## HfMoSn2Se8 (C2/m), sheet, 1 layer
r2SCAN+rVV10 results
remark: not the ground state
formation energy per atom: -0.59 eV per atom

## ZrSSe (Pmn2₁, No. 31), atomically thin sheet, 1 layer thick
HSE06+D3 results
conduction band minimum below the vacuum level: 5.03 eV

## ScWF₆ (Fm3̄m, No. 225), Ta_W, substitution level 1/4
r²SCAN results
remark: doubtful: a missing or small moment may come from starting with too little spin, or none
substitution energy: -3.49 eV

## PdNiGe (P4/nmm, No. 129), Sn_Ge, substitution level 1/8
r2SCAN+SOC results
density of states N(E) averaged over approximately E_F ± 0.4 eV: 0.224 states/eV per atom

## HfTa4C5 (I4/m), (100) surface, 10.6 Å film
r²SCAN results
mean nearest-neighbour (NN) spacing: 2.123 Å
slab thickness between the outermost nuclei: 9.961 Å
minimum distance between any two atoms: 1.997 Å

## CsNaHgTe2 (C2/m), neutral Hg vacancy, 30-atom cell
r²SCAN results
remark: doubtful: the cell, or its vacuum, may be too small for this result
average outward breathing displacement of the defect's nearest neighbours: 0.609 Å
maximum host-atom displacement: 0.789 Å

## Li₂MgCl₄ (Cmmm, No. 65), Zn_Mg, substitution level 1/4
BEEF-vdW results
remark: doubtful: it includes the strain energy of another functional's geometry
substitution energy: 2.49 eV

## DyAgTe2 (P-421m)
HISS results
magnetic moment: 1.25 Bohr magnetons per atom

## CaF2-type PtAl₂, In_Pt, substitution level 1/16
HSE results
remark: doubtful
substitution energy: 3.22 eV

## Sb₃Se₄, neutral Vac_Se (6-fold site) in a sheet, 28-atom supercell, Sb-rich conditions
DFT-LDA results
remark: doubtful: it includes the strain energy of another functional's geometry
defect formation enthalpy ΔH_f: -0.33 eV

## Mg4Zn3O7 (R3m), Ag substituting for Mg (site 3 of 4), 25% Ag
r²SCAN results
net magnetic moment of the simulation cell (spin only): 1 μ_B
maximum local spin moment: 0.374 μ_B

## V3Cu (Cmmm), (100) surface, 9.2 Å film
optB88-vdW results
density of states N(E) averaged over approximately E_F ± 0.2 eV: 1.126 states/eV per atom

## Sc₆Si₂Te₃Se (P1̄, No. 2), neutral Vac_Te (site 1 of 2), 36-atom cell, chemical potentials of the pure elements
rev-vdW-DF2 results
remark: doubtful: it includes the strain energy of another functional's geometry
defect formation enthalpy ΔH_f: 3.60 eV

## wolframite-type MgMoO₄
HSE results
cell volume per atom: 10.9 Å³/atom
measured: MgMoO4 (C2/m): volume 13.23 Å³/atom (293 K, diffraction)

## CdIn₂SiAs₄ (I4̄2m, No. 121), neutral In_Si, 32-atom cell, chemical potentials of the pure elements
r2SCAN+SOC results
remark: doubtful: it includes the strain energy of another functional's geometry
defect formation enthalpy ΔH_f: 0.45 eV

## Hf₂Zr₂NbN₅ (I4mm, No. 107), C_N (next to 4 Hf and 2 Zr), substitution level 1/25
BEEF-vdW results
remark: doubtful: it includes the strain energy of another functional's geometry
substitution energy: 1.14 eV